V2Fe in Cmcm, on the lattice of Ti2Fe
functional: OFR2
remark: doubtful
density of states within about 0.2 eV of the Fermi energy: 0.968 states/eV per atom
spin polarization P close to the Fermi level: 35.34 %
highest spin moment of any atom: 1.737 Bohr magnetons

SiS₂ in P3₂21, 3 GPa
functional: PBEsol
volume per atom: 19.5 Å³ per atom
measured: SiS2 (I-42d) at ambient pressure: volume = 21.34 Å³/atom (diffraction)

ScMn2Si2 in I4/mmm
functional: r²SCAN
remark: doubtful
polycrystalline shear modulus in the Voigt-Reuss-Hill approximation: 78.66 GPa
Hill-averaged Young's modulus: 196.4 GPa
elastic modulus C11: 196.8 GPa
elastic modulus C12: 116.7 GPa
elastic modulus C13: 75.67 GPa
elastic modulus C33: 240.2 GPa

TaNi₆Sn in P4/mmm
functional: r²SCAN
volume per atom: 12.3 Å³ per atom

TaPtGa in P63/mmc
functional: PBEsol
compression modulus: 220 GPa

ZnLiVO₄ in Cmcm, 5 GPa
functional: PBEsol
lowest ω_opt(Γ) (< 0 if imaginary): 101.6 cm⁻¹
average ε_∞: 4.470
direction-averaged n(0): 2.114

beta-TiBr₃, 2 GPa
functional: r2SCAN+D3(BJ)
volume per atom: 25.4 Å³ per atom
measured: TiBr3 (R-3) at ambient pressure: volume = 28.21 Å³/atom (diffraction)

TlRbHgTe in F-43m
functional: HSE06+BSE
median photon energy of the optical transitions: 2.677 eV